rhombohedral Al$_3$MoO$_6$ (R32) | r2SCAN+U | largest site-resolved magnetic moment 1.58 μB | μ$_{0M}$ 0.00 T | energy by which FM order is favored over the best competing order -678 meV per magnetic atom
TiTa3S6 (P6322) | r2SCAN+rVV10 (remark: the magnetic order is undecided) | largest site-resolved magnetic moment 0.79 μB | μ$_{0M}$ 0.07 T | modulus of the electron spin polarization P(E$_F$) 82 % | energy by which FM order is favored over the best competing order 0.0 meV per magnetic atom
AlB2-type CrB$_2$ | DFT (PBEsol) | largest site-resolved magnetic moment 1.02 μB | μ$_{0M}$ 0.00 T | modulus of the electron spin polarization P(E$_F$) 0.00 % | energy by which FM order is favored over the best competing order -31 meV per magnetic atom; vs measured: ordered moment = 0.5 μB (hexagonal C32 (AlB2-type), single crystal, for Cr, neutron scattering)
triclinic Ni$_8$Cr$_2$O$_{11}$ (P-1) | r2SCAN+U | largest site-resolved magnetic moment 2.41 μB | μ$_{0M}$ 0.00 T | energy by which FM order is favored over the best competing order -60 meV per magnetic atom